Calculated properties

As measured, Ta (Im-3m) at ambient pressure has a volume of 18.06 Å³/atom (diffraction). At the DFT-PBE level, Ta in Im-3m (at 4.5 GPa) shows a volume of 17.9 Å³ per atom. According to DFT-r2SCAN, IrCuAl2 in P4/mmm has a volume of 13.2 Å³ per atom. At the DFT (LDA) level, the lithium platinum oxide Li₈PtO₆ in R-3 shows a volume of 8.1 Å³ per atom. Experimentally, CaS (Fm-3m) at ambient pressure has a volume of 23.03 Å³/atom (diffraction). At the PBE+D3(BJ) level, rock-salt CaS (at 2 GPa) shows a volume of 21.7 Å³ per atom. As measured, K (Im-3m) at ambient pressure has a volume of 75.62 Å³/atom (diffraction). At the PET-MAD-S 1.6 (machine-learned potential) level, body-centered cubic K (at 1 GPa) shows a volume of 60.8 Å³ per atom. According to PET-MAD-S 1.6+D3(BJ) (machine-learned potential), the indium gallium aluminum nitride InGaAlN₃ in P3m1 (-2.4% biaxial strain in the (0001) plane) has a volume of 11.8 Å³ per atom. At the PET-OMat-S (machine-learned potential) level, ZrSiC₂ in P3m1 (+1.2% uniaxial strain along [11-20]) shows a volume of 13.6 Å³ per atom. According to DFT-PBE, RhAl in P3m1 has a volume of 14.8 Å³ per atom. Experimentally, MoB2 (P6/mmm) at ambient pressure has a volume of 8.36 Å³/atom (diffraction). At the DFT (LDA) level, α-MoB₂ in P6/mmm (at 10 GPa) shows a volume of 8.2 Å³ per atom. As measured, unstrained Lu (P63/mmc) has a volume of 29.50 Å³/atom (diffraction). At the DFT-PBE level, Lu in P63/mmc (+3% biaxial strain in the (0001) plane) shows a volume of 30.5 Å³ per atom. According to PET-OMat-S (machine-learned potential), ZrTiC2 in P4/mmm (1 + 1 superlattice) has a volume of 11.7 Å³ per atom. As measured, OsO2 (P42/mnm) has a volume of 10.75 Å³/atom (diffraction). According to DFT-PBE, OsO2 in P42/mnm has a volume of 10.8 Å³ per atom. In experiments on Ag (Fm-3m) at ambient pressure, the volume is 17.05 Å³/atom (293 K, diffraction). According to MACE-MPA-0 (machine-learned potential), Ag in Fm-3m (at 15 GPa) has a volume of 15.9 Å³ per atom. When ScS (Fm-3m) at ambient pressure is measured, the volume is 17.23 Å³/atom (diffraction). According to DFT-PBE, rock-salt ScS (at 2.5 GPa) has a volume of 17.2 Å³ per atom. In the lab, Rb2S (Fm-3m) shows a volume of 37.31 Å³/atom (diffraction). At the DFT-PBEsol level, antifluorite Rb2S in Fm-3m shows a volume of 37.5 Å³ per atom. When unstrained AlN (P63mc) is measured, the volume is 10.43 Å³/atom (diffraction). At the PET-OMAD-S (machine-learned potential) level, the aluminum nitride AlN (+1.2% biaxial strain in the (0001) plane) shows a volume of 10.6 Å³ per atom. According to DFT-PBEsol, the Co-Al compound CoAl in P2₁3 has a volume of 11.7 Å³ per atom. Measurements on Ir (Fm-3m) find a volume of 14.15 Å³/atom (diffraction). According to TPSS, Ir has a volume of 14.3 Å³ per atom. In experiments on WB (I41/amd), the volume is 10.27 Å³/atom (diffraction). At the PET-MAD-S 1.6 (machine-learned potential) level, orthorhombic WB shows a volume of 10.3 Å³ per atom. In the lab, NiAl (Pm-3m) shows a volume of 11.96 Å³/atom (diffraction). At the DFT-r2SCAN level, B2 NiAl shows a volume of 11.8 Å³ per atom. According to DFT-r2SCAN, ScAlN2 in R-3m has a volume of 9.9 Å³ per atom. At the WC level, CSi3 in P3m1 shows a volume of 14.5 Å³ per atom. At the DFT-PBEsol level, TaMo2B6 in R-3m shows a volume of 8.8 Å³ per atom. Measurements on SrH2 (Pnma) find a volume of 14.93 Å³/atom (293 K, diffraction). According to DFT-PBEsol, the strontium hydride SrH₂ in Fm-3m has a volume of 16.2 Å³ per atom. According to DFT (LDA), LiAlTe2 in I-42d has a volume of 28.5 Å³ per atom. At the DFT-PBEsol level, TiTaN2 in P-3m1 shows a volume of 10.1 Å³ per atom. According to PW91, the yttrium scandium aluminum nitride YScAlN₃ in P3m1 (-3% biaxial strain in the (0001) plane) has a volume of 10.9 Å³ per atom. Measurements on Ti3Sb (Pm-3n) find a volume of 17.76 Å³/atom (diffraction). At the PET-OMAD-S (machine-learned potential) level, A15 Ti₃Sb shows a volume of 17.1 Å³ per atom. According to DFT-PBEsol, the zirconium titanium tungsten nitride ZrTiW₂N₄ in I-4m2 has a volume of 10.2 Å³ per atom. According to PET-OMat-S (machine-learned potential), GaBP₂ in P3m1 (+3.6% biaxial strain in the (0001) plane) has a volume of 17.0 Å³ per atom. When B6O (R-3m) is measured, the volume is 7.34 Å³/atom (diffraction). At the DFT (LDA) level, α-B₆O shows a volume of 7.1 Å³ per atom. Measurements on InP (F-43m) at ambient pressure find a volume of 25.27 Å³/atom (diffraction). According to GFN1-xTB (tight binding), the indium phosphide InP (at 2 GPa) has a volume of 25.9 Å³ per atom.